First-principles data

r2SCAN+rVV10 gives Y5HfSb6 (C2/m) an unscreened free-electron (Drude) plasma energy of 3.09 eV, a lowest bare plasma energy over all polarisations of 2.99 eV, a first (lowest) plasmon energy of 15.27 eV, an αs (opaque sample) of 60 %, a light transmittance τv of a 10 nm layer of 31 % and a bandwidth of hyperbolic dispersion of 0.00 eV.

r2SCAN+rVV10 gives Sr2PdAs3 (Fmmm) an unscreened free-electron (Drude) plasma energy of 3.05 eV, a lowest bare plasma energy over all polarisations of 1.49 eV, a first (lowest) plasmon energy of 13.18 eV, an αs (opaque sample) of 59 %, a light transmittance τv of a 10 nm layer of 30 % and a bandwidth of hyperbolic dispersion of 0.07 eV.

r2SCAN+rVV10 predicts that Sn5GeSb4 (I4/mmm) has an unscreened free-electron (Drude) plasma energy of 7.95 eV, a first (lowest) plasmon energy of 14.83 eV, a −Re(ε)/Im(ε) at a wavelength of 633 nm of 1.6, an αs (opaque sample) of 14 %, a light transmittance τv of a 10 nm layer of 14 % and a bandwidth of hyperbolic dispersion of 0.00 eV.

r2SCAN meta-GGA predicts that LaRuAsN (P4/nmm) has an unscreened free-electron (Drude) plasma energy of 3.21 eV, a lowest bare plasma energy over all polarisations of 2.93 eV, a first (lowest) plasmon energy of 0.95 eV, an interband threshold energy Eib of 1.19 eV, a width Δ(ħω) of the transparency band above the plasmon of 0.25 eV and an αs (opaque sample) of 65 %.

In experiments on V3Si (Pm-3n), the plasma energy is 3.4 eV (Drude fit to optical constants). r2SCAN meta-GGA gives cubic trivanadium silicide an unscreened free-electron (Drude) plasma energy of 3.46 eV, an αs (opaque sample) of 38 %, a light transmittance τv of a 10 nm layer of 15 % and an absorptive part ε2 of the interband dielectric function averaged from 800 to 2500 nm of 46.

r2SCAN meta-GGA gives Rh2GaSn (P4/mmm) an unscreened free-electron (Drude) plasma energy of 4.71 eV, a lowest bare plasma energy over all polarisations of 3.96 eV, a first (lowest) plasmon energy of 17.60 eV, an αs (opaque sample) of 42 %, a light transmittance τv of a 10 nm layer of 24 % and a bandwidth of hyperbolic dispersion of 0.00 eV.

r2SCAN meta-GGA gives Sr2AuZnN (P2_1/m) an unscreened free-electron (Drude) plasma energy of 2.30 eV, a lowest bare plasma energy over all polarisations of 1.23 eV, a first (lowest) plasmon energy of 10.31 eV, an αs (opaque sample) of 56 %, a light transmittance τv of a 10 nm layer of 55 % and a bandwidth of hyperbolic dispersion of 0.17 eV.

r2SCAN+rVV10 predicts that RbCuScSe3 (P2_1/m) has an unscreened free-electron (Drude) plasma energy of 1.95 eV, a lowest bare plasma energy over all polarisations of 0.20 eV, a first (lowest) plasmon energy of 14.15 eV, an αs (opaque sample) of 74 %, a light transmittance τv of a 10 nm layer of 78 % and a bandwidth of hyperbolic dispersion of 0.82 eV.

r2SCAN meta-GGA predicts that ScPd4Sn (C2/m) has an unscreened free-electron (Drude) plasma energy of 4.19 eV, a lowest bare plasma energy over all polarisations of 3.86 eV, a −Re(ε)/Im(ε) at a wavelength of 633 nm of 0.26, an αs (opaque sample) of 42 %, a light transmittance τv of a 10 nm layer of 30 % and a bandwidth of hyperbolic dispersion of 0.00 eV.

r2SCAN meta-GGA predicts that Ti2Mo6Al (C2/m) has an unscreened free-electron (Drude) plasma energy of 3.14 eV, a lowest bare plasma energy over all polarisations of 2.97 eV, a first (lowest) plasmon energy of 22.43 eV, an αs (opaque sample) of 35 %, a light transmittance τv of a 10 nm layer of 14 % and a bandwidth of hyperbolic dispersion of 0.00 eV.

r2SCAN meta-GGA gives SrCaPd2 (P4/mmm) an unscreened free-electron (Drude) plasma energy of 3.65 eV, a lowest bare plasma energy over all polarisations of 3.53 eV, a first (lowest) plasmon energy of 9.73 eV, a −Re(ε)/Im(ε) at a wavelength of 633 nm of 0.92, an αs (opaque sample) of 37 % and a light transmittance τv of a 10 nm layer of 42 %.

r2SCAN meta-GGA predicts that Mg7Ga2Al2 (C2/m) has an unscreened free-electron (Drude) plasma energy of 5.90 eV, a lowest bare plasma energy over all polarisations of 5.47 eV, a first (lowest) plasmon energy of 12.51 eV, a −Re(ε)/Im(ε) at a wavelength of 633 nm of 1.4, an αs (opaque sample) of 17 % and a light transmittance τv of a 10 nm layer of 15 %.

r2SCAN meta-GGA predicts that Ti2CuGa (P4/mmm) has an unscreened free-electron (Drude) plasma energy of 4.35 eV, a lowest bare plasma energy over all polarisations of 3.10 eV, a first (lowest) plasmon energy of 15.08 eV, an αs (opaque sample) of 44 %, a light transmittance τv of a 10 nm layer of 27 % and a bandwidth of hyperbolic dispersion of 0.00 eV.

r2SCAN meta-GGA predicts that Ag4Sn (I4/m) has an unscreened free-electron (Drude) plasma energy of 6.71 eV, a lowest bare plasma energy over all polarisations of 6.58 eV, a −Re(ε)/Im(ε) at a wavelength of 633 nm of 0.99, an αs (opaque sample) of 25 %, a light transmittance τv of a 10 nm layer of 26 % and an absorptive part ε2 of the interband dielectric function averaged from 800 to 2500 nm of 33.

r2SCAN meta-GGA predicts that D022-scandium trialuminide (I4/mmm) has an unscreened free-electron (Drude) plasma energy of 6.20 eV, a lowest bare plasma energy over all polarisations of 5.84 eV, a first (lowest) plasmon energy of 15.42 eV, an αs (opaque sample) of 39 %, a light transmittance τv of a 10 nm layer of 20 % and a bandwidth of hyperbolic dispersion of 0.00 eV.

r2SCAN meta-GGA gives RhUS3 (Pnma) an unscreened free-electron (Drude) plasma energy of 1.11 eV, a lowest bare plasma energy over all polarisations of 0.53 eV, a first (lowest) plasmon energy of 19.75 eV, an αs (opaque sample) of 60 %, a light transmittance τv of a 10 nm layer of 38 % and a bandwidth of hyperbolic dispersion of 0.00 eV.

r2SCAN+rVV10 gives Fr2ScTe3 (Cmcm) an unscreened free-electron (Drude) plasma energy of 2.79 eV, a lowest bare plasma energy over all polarisations of 0.01 eV, a first (lowest) plasmon energy of 2.03 eV, an interband threshold energy Eib of 1.72 eV, a width Δ(ħω) of the transparency band above the plasmon of 0.00 eV and an αs (opaque sample) of 69 %.

r2SCAN meta-GGA gives SrCu2P4 (Fddd) an unscreened free-electron (Drude) plasma energy of 1.52 eV, a lowest bare plasma energy over all polarisations of 1.38 eV, a first (lowest) plasmon energy of 16.49 eV, an αs (opaque sample) of 62 %, a light transmittance τv of a 10 nm layer of 31 % and a bandwidth of hyperbolic dispersion of 0.00 eV.

r2SCAN meta-GGA gives CuAgZn6 (P-6m2) an unscreened free-electron (Drude) plasma energy of 8.98 eV, a lowest bare plasma energy over all polarisations of 8.90 eV, a first (lowest) plasmon energy of 12.11 eV, an αs (opaque sample) of 24 %, a light transmittance τv of a 10 nm layer of 15 % and a bandwidth of hyperbolic dispersion of 0.00 eV.

r2SCAN meta-GGA predicts that SrSn2 (R-3m) has an unscreened free-electron (Drude) plasma energy of 1.48 eV, a lowest bare plasma energy over all polarisations of 1.30 eV, a first (lowest) plasmon energy of 12.14 eV, an interband threshold energy Eib of 0.94 eV, an αs (opaque sample) of 54 % and a light transmittance τv of a 10 nm layer of 16 %.

r2SCAN meta-GGA predicts that Ta2VB4 (Immm) has an unscreened free-electron (Drude) plasma energy of 5.27 eV, a lowest bare plasma energy over all polarisations of 4.97 eV, a first (lowest) plasmon energy of 23.72 eV, an αs (opaque sample) of 42 %, a light transmittance τv of a 10 nm layer of 24 % and a bandwidth of hyperbolic dispersion of 0.00 eV.

r2SCAN meta-GGA gives Ba2MgZn3Ga4 (P-4m2) an unscreened free-electron (Drude) plasma energy of 4.95 eV, a lowest bare plasma energy over all polarisations of 4.44 eV, a first (lowest) plasmon energy of 11.15 eV, a −Re(ε)/Im(ε) at a wavelength of 633 nm of 0.00, an αs (opaque sample) of 39 % and a light transmittance τv of a 10 nm layer of 27 %.

r2SCAN meta-GGA predicts that HfNb4Mn5 (P4/mmm) has an unscreened free-electron (Drude) plasma energy of 4.58 eV, a lowest bare plasma energy over all polarisations of 4.20 eV, a first (lowest) plasmon energy of 11.26 eV, an αs (opaque sample) of 41 %, a light transmittance τv of a 10 nm layer of 9 % and a bandwidth of hyperbolic dispersion of 0.00 eV.

r2SCAN meta-GGA predicts that CaPd3Zn2 (P6/mmm) has an unscreened free-electron (Drude) plasma energy of 5.54 eV, a lowest bare plasma energy over all polarisations of 3.76 eV, a first (lowest) plasmon energy of 7.68 eV, a −Re(ε)/Im(ε) at a wavelength of 633 nm of 0.28, an αs (opaque sample) of 35 % and a light transmittance τv of a 10 nm layer of 24 %.